Calculated properties

Ta2NbN3 (P-6) by PBE => electronic DOS in a window of about ±0.4 eV centered on the Fermi energy 0.122 states/eV per atom
W2MoSi6 (Fmmm), Nb substituting for W, 1 in 6 by LDA => electronic DOS in a window of about ±0.4 eV centered on the Fermi energy 0.178 states/eV per atom
TiNbGe2 (Cmmm) by PBEsol => electronic DOS in a window of about ±0.4 eV centered on the Fermi energy 0.577 states/eV per atom
TaNbAl6 (C2/m), Sn substituting for Al (site 3 of 7), 8.33% Sn by r2SCAN => electronic DOS in a window of about ±0.4 eV centered on the Fermi energy 0.214 states/eV per atom
TiSTe (P3m1) by PBE+D3(BJ) => electronic DOS in a window of about ±0.4 eV centered on the Fermi energy 0.438 states/eV per atom
Ti3VSi8 (C222) by rev-vdW-DF2 => electronic DOS in a window of about ±0.4 eV centered on the Fermi energy 0.315 states/eV per atom
SrPd5 (P6/mmm) by PBEsol => electronic DOS in a window of about ±0.4 eV centered on the Fermi energy 0.842 states/eV per atom
PtCuAl3 (P3m1), point defect Pt_{i}[0], 30-atom simulation cell by PBE => electronic DOS in a window of about ±0.4 eV centered on the Fermi energy 0.224 states/eV per atom
Au3CuNi2Sn2 (Amm2), point defect Ag_{Cu}, 1 of 4 replaced by r2SCAN (remark: doubtful: it relaxed to a cell whose proportions differ from the given one's by over 8%) => electronic DOS in a window of about ±0.4 eV centered on the Fermi energy 0.470 states/eV per atom
Ti3W3Ir2 (Pmm2) by r2SCAN => electronic DOS in a window of about ±0.4 eV centered on the Fermi energy 0.670 states/eV per atom
TiNiSi4 (R-3m), neutral Si-on-Ti antisite, 24-atom cell by PBEsol => electronic DOS in a window of about ±0.4 eV centered on the Fermi energy 0.357 states/eV per atom
Ti2CTe2 (I4/mmm), point defect As_{Te}, 1 of 10 replaced by r2SCAN+rVV10 => electronic DOS in a window of about ±0.4 eV centered on the Fermi energy 0.559 states/eV per atom
Pt2Ni2GeSi3 (Pm), point defect V_{Pt}[0] (site 2 of 2), 32-atom simulation cell by PBEsol => electronic DOS in a window of about ±0.4 eV centered on the Fermi energy 0.282 states/eV per atom
half-Heusler MnPtSn (F-43m) by PBEsol => electronic DOS in a window of about ±0.4 eV centered on the Fermi energy 0.565 states/eV per atom, spin polarization near the Fermi level -11.90 %, highest spin magnetic moment among all atomic sites 3.591 μ_B [expt.: ordered moment = 3.52 μB (cubic half-Heusler, for Mn, 2 K, powder neutron diffraction)]
ZrCuSi2 (P4/nmm) by r2SCAN => electronic DOS in a window of about ±0.4 eV centered on the Fermi energy 0.371 states/eV per atom
C15 CaAl2 (Fd-3m), point defect Sn_{Al}, 1 of 16 replaced by WC => electronic DOS in a window of about ±0.4 eV centered on the Fermi energy 0.491 states/eV per atom
Ta2WVP4 (P3m1), point defect Se_{P} (next to 3 Ta and 3 W), 25% Se substitution by PBEsol => electronic DOS in a window of about ±0.4 eV centered on the Fermi energy 0.462 states/eV per atom
Mo, point defect Pt_{Mo}, 1 of 32 replaced by PBE => electronic DOS in a window of about ±0.4 eV centered on the Fermi energy 0.688 states/eV per atom
epsilon-TaN (P-62m), point defect V_{Ta}[0] (6-fold site), 36-atom simulation cell by PBE => electronic DOS in a window of about ±0.4 eV centered on the Fermi energy 0.195 states/eV per atom
TiMoAg2Al4 (P4/mmm), W substituting for Mo, 1 in 4 by PBE => electronic DOS in a window of about ±0.4 eV centered on the Fermi energy 0.611 states/eV per atom, spin polarization near the Fermi level 16.96 %, total spin moment per cell 7.86 μ_B, highest spin magnetic moment among all atomic sites 1.094 μ_B
Si2CGe (Pmc21) by PBE => electronic DOS in a window of about ±0.4 eV centered on the Fermi energy 0.111 states/eV per atom
B2 CoAl (Pm-3m) by r2SCAN (remark: doubtful: the average over energy may be far from the value at the Fermi level itself, and can even change the other way) => electronic DOS in a window of about ±0.4 eV centered on the Fermi energy 0.389 states/eV per atom
alpha-Ta2C (P-3m1), point defect F_{C}, 1 of 9 replaced by LDA => electronic DOS in a window of about ±0.4 eV centered on the Fermi energy 0.386 states/eV per atom
InAlAs2 (P-3m1) by r2SCAN+D3(BJ) => electronic DOS in a window of about ±0.4 eV centered on the Fermi energy 0.316 states/eV per atom
Ta3Mo2CrN6 (P3m1), point defect O_{N} (site 6 of 6), 16.7% O substitution by rVV10 => electronic DOS in a window of about ±0.4 eV centered on the Fermi energy 0.519 states/eV per atom
GeSi2C2Sn (P3m1), point defect V_{C}[0] (next to 3 Si and 1 Sn), 24-atom simulation cell by PBEsol => electronic DOS in a window of about ±0.4 eV centered on the Fermi energy 0.201 states/eV per atom
HfTa2Nb3N6 (Pm) by PBEsol => electronic DOS in a window of about ±0.4 eV centered on the Fermi energy 0.274 states/eV per atom
NbS2, nanosheet by PBEsol (remark: doubtful) => electronic DOS in a window of about ±0.4 eV centered on the Fermi energy 0.670 states/eV per atom
BaSrPt2Sb6 (C2) by r2SCAN => electronic DOS in a window of about ±0.4 eV centered on the Fermi energy 0.413 states/eV per atom
Zr2CN (P4/mmm) by r2SCAN => electronic DOS in a window of about ±0.4 eV centered on the Fermi energy 0.237 states/eV per atom
TiAu4 (I4/m), V substituting for Ti, 25% V by PBEsol => electronic DOS in a window of about ±0.4 eV centered on the Fermi energy 0.564 states/eV per atom, spin polarization near the Fermi level 29.57 %, total spin moment per cell 1.976 μ_B, highest spin magnetic moment among all atomic sites 1.929 μ_B
CuO (P42/mmc) by MS2 => electronic DOS in a window of about ±0.4 eV centered on the Fermi energy 0.555 states/eV per atom